Experimentally, BiSCl (Pnma) has a band gap of 1.9 eV (powder). According to PBE+D3(BJ), demicheleite-(Cl) (BiSCl) has a theoretical E$_{g}$ (direct) of 1.862 eV. At the hybrid DFT (HSE06) level, Pb$_{2}$TiSnO$_{6}$ [Pmm2] (-1.5% equibiaxial strain in (001)) shows a theoretical E$_{g}$ (direct) of 3.370 eV.